When ordered AlP0.5Sb0.5 (P3m1, No. 156) (under biaxial strain of -3% in the (0001) plane) is calculated with PBE+D3(BJ), the volume is 23.3 Å³/atom.

We ran DFT (PBEsol) on hcp Mg and found that its volume is 22.5 Å³/atom. As measured, Mg (P63/mmc) has a volume of 23.24 Å³/atom (diffraction).